Calculated properties

formula, symmetry, case, theory, atomic volume [Å^3/atom], expt.
Al3NiCoRu, P4mm, biaxially strained by -1% in the (001) plane, r2SCAN+rVV10, 11.9, -
PdPtH6, R-3, -1.6% biaxial strain in the (10-10) plane, LDA, 7.6, -
NbGa, Cmmm, -, LDA, 15.7, -
SnMgO3, P21/m, biaxially strained by -3% in the (001) plane, rVV10, 13.6, -
ordered Na1.5Li0.5SrO2, Cm, biaxially strained by -1% in the (100) plane, MACE-MPA-0+D3(BJ) (machine-learned potential), 14.4, -
CoPt8, I4/mmm, +1.5% biaxial strain in the (001) plane, HSE06, 15.1, -
Zn2AgMg, I4/mmm, -, r2SCAN, 16.0, -
RuFeMn2, Pmm2, pressurized to 4 GPa, PBEsol, 10.9, -
Al3As2Sb, I-4m2, pressurized to 4 GPa, HSE06, 23.6, -
TaNi2Ge3, P4/mmm, -, SCAN+rVV10, 13.9, -
ZrTe, P4/nmm, -, HSE06+D3(BJ), 22.6, ZrTe (P-6m2): volume = 23.68 Å³/atom (diffraction)
SnGe2C, R3m, -, PET-OMAD-S (machine-learned potential), 19.1, -
GaBiSO6, P312, -, r2SCAN+D3(BJ), 11.2, -
PbCa2Te3, P-3m1, -, PBEsol, 32.1, -
PdMg2O4, Cmmm, -, vdW-DF3-opt2, 11.0, -
Ni2IrNbTa2, I4mm, -, HSE06, 14.7, -
P2O3, Fdd2, -, r2SCAN, 17.3, P2O3 (P21/m): volume = 16.60 Å³/atom (diffraction)
rutile IrO2, -, -, r2SCAN, 10.6, volume = 10.68 Å³/atom (diffraction)
InCuSiS4, I-4, biaxially strained by -1% in the (001) plane, PET-OMat-S+D3(BJ) (machine-learned potential), 21.0, -
ordered Sn0.25Si0.25Ge0.5, Pm, -, PET-OMAD-S (machine-learned potential), 24.8, -
MgYGaGe2, P3m1, -, MS-B86bl, 22.0, -
CuHg2GaS4, I-42m, -, r2SCAN, 22.1, -
PtPb2S6, C2/m, -, rVV10, 22.3, -
AuRb3I2, Immm, -, HSE06, 49.9, -